GaSe (P-6m2) by ensemble Monte Carlo (on r²SCAN's valleys corrected by HSE06) => electron velocity roll-off from the peak field E_p to 2E_p 11 %, electron peak velocity v_peak 0.61 10⁷ cm/s, field required for 90% of maximum electron velocity 66 kV/cm, electron drift mobility in the field direction from Monte Carlo simulation 370 cm² V⁻¹ s⁻¹, average electron energy at 20 kV/cm 0.110 eV, electron ⟨v⟩ over the first 50 nm travelled at F = 20 kV/cm 0.33 10⁷ cm/s
Bi-II by r²SCAN+rVV10 => heat of formation 0.07 eV/atom
Sb4S3 (R-3m) by r²SCAN+D4 => calculated bandgap energy 0.00 eV
Cd3CrO6 (P-1) by DFT-HSE06 => calculated bandgap energy 2.83 eV
Cd(H2PO2)2 (C2/c) by r²SCAN+D4 => calculated density 3.10 g/cm3, energy above the lowest-energy combination of other phases 47 meV/atom
Ba3Hf2O7 (I4/mmm), temperature: 300, grain: 20, mass of: Hf, mass: 91.2 by Boltzmann equation in r²SCAN, with Hf's mass set to 91.2 => orientation-averaged phonon thermal conductivity at room temperature from the Boltzmann transport equation using r²SCAN and a modified mass for one element 4.19 W m⁻¹ K⁻¹, lattice thermal conductivity along the most conductive direction at room temperature (BTE, r2SCAN, atomic mass of one element changed) 4.97 W m⁻¹ K⁻¹, smallest principal component of the lattice thermal conductivity tensor at room temperature from the Boltzmann transport equation with r²SCAN and a modified mass for one element 2.63 W m⁻¹ K⁻¹, lattice thermal conductivity anisotropy κ_max/κ_min at room temperature with one element's mass changed (BTE, r2SCAN) 1.89, isotopically pure average lattice thermal conductivity at room temperature (r2SCAN, BTE, one element's mass changed) 4.20 W m⁻¹ K⁻¹, mean fractional linewidth ⟨Γ/ω⟩ at room temperature from the phonon BTE (r2SCAN, one element assigned a different mass) 3.01 %
ScTi2N2 (C2/m), (131) surface by DFT-r2SCAN => work function Φ 2.94 eV
YWB4 (Pbam) by DFT-HSE06 => calculated smallest direct gap 0.54 eV, calculated fundamental gap including spin–orbit effects 0.42 eV, calculated density 8.33 g/cm3, energy above the lowest-energy combination of other phases -55 meV/atom
2H-WTe2 (P63/mmc) by an independent-particle absorption spectrum (r²SCAN, shifted to HSE06's gap) => calculated absorption onset relative to the band gap 0.26 eV, birefringence at 589 nm 0.876, index of refraction at 589 nm 4.48
(1-10)-oriented CaAs2P surface (P-1) by DFT-r2SCAN => work function Φ 4.81 eV
YMg2In3 (P4/mmm) by DFT-r2SCAN => shear modulus G 34 GPa, E 84 GPa
Ba3CuZn3 (Imm2) by DFT-r2SCAN => average volume per atom 31.8 Å³/atom
Ba2La2ZnW2O12 (R-3) by a learned potential, quasi-harmonic to first order, on a structure that the potential relaxed and DFT didn't => α_L (directional avg., 300 K, ML potential) 10.8 10⁻⁶/K, Grüneisen γ (300 K, ML potential) 1.52, thermal pressure coefficient αK_T at room temperature (MLIP) 3.77 MPa/K, axial thermal expansivity along a at room temperature using a machine-learned force field 6.0 10⁻⁶/K, coefficient of thermal expansion in the b direction at room temperature calculated with a machine learning interatomic potential 6.0 10⁻⁶/K, coefficient of linear thermal expansion parallel to c at room temperature (machine learning force field) 20.4 10⁻⁶/K
MoN2 (P-6m2) by DFT-r2SCAN => calculated density 7.26 g/cm3, energy above the lowest-energy combination of other phases 41 meV/atom, cohesive energy (E_coh) 5.47 eV/atom
sinoite (Si2ON2) by r²SCAN with the gap of HSE06, with independent particles => maximum principal index of refraction at λ = 532 nm 1.81
BaCu2GeSe4 (P3121) by r²SCANh => calculated bandgap energy 1.56 eV; vs observed: band gap 1.88 eV (powder)
Si2Te (Cmcm) by r²SCAN+D4 (remark: without scattering by electrons) => κ_lat along the a axis at room temperature from the phonon Boltzmann equation in r2SCAN 26.61 W m⁻¹ K⁻¹, component of the lattice thermal conductivity tensor along b at room temperature (DFT-r2SCAN, BTE) 1.15 W m⁻¹ K⁻¹, lattice thermal conductivity along the c axis at room temperature (BTE, r2SCAN) 19.06 W m⁻¹ K⁻¹, isotopically pure average lattice thermal conductivity at room temperature (r2SCAN, BTE) 16.96 W m⁻¹ K⁻¹, κ_lat along the highest-conductivity axis (T = 300 K, r2SCAN+rVV10) 26.6 W m⁻¹ K⁻¹
Ti2IrGa3 (P63/mmc) by DFT-r2SCAN => K_0 142 GPa
Ti6GeC4As (P-6m2) by r²SCAN with the coupling to phonons => linear specific heat coefficient γ_el (r2SCAN, incl. any SOC correction) 12.32 mJ/(mol K²)
MgRh2Ge2O8 (Imm2), temperature: 300, grain: 20 by Boltzmann equation in PET-OMat, on a structure that the potential relaxed and DFT didn't => mean phonon thermal conductivity κ_ph at room temperature and 20 nm grain size from the Boltzmann transport equation with a machine-learned interatomic potential 4.35 W m⁻¹ K⁻¹
ThHg6 (P4/mmm) by DFT-r2SCAN => heat of formation -0.17 eV/atom
Sc2IrGa (Fm-3m) by DFT-r2SCAN => calculated density 8.32 g/cm3, energy above the lowest-energy combination of other phases 39 meV/atom, cohesive energy (E_coh) 5.37 eV/atom, D(E_F) 0.44 per eV per atom
LuYO2(O2) (Cm) by Boltzmann equation in the hybrid HSE06 => proportion of lattice thermal conductivity due to interband phonon tunnelling at room temperature (Boltzmann transport, HSE06) 1.11 %, κ_L anisotropy (max/min) at room temperature from the HSE06 phonon BTE 1.40, smallest eigenvalue of κ_lat (HSE06, phonon BTE, T = 300 K) 11.66 W m⁻¹ K⁻¹, avg. phonon linewidth/frequency (300 K, BTE, HSE06) 1.29 %, mean phonon thermal conductivity at room temperature from Boltzmann transport with the HSE06 hybrid functional 14.58 W m⁻¹ K⁻¹, average lattice thermal conductivity at room temperature for a grain size of 20 nm (HSE06) 5.1 W m⁻¹ K⁻¹
Ce2FeO5 (Pnma) by DFT-r2SCAN => calculated density 6.02 g/cm3, energy above the lowest-energy combination of other phases 57 meV/atom, cohesive energy (E_coh) 6.44 eV/atom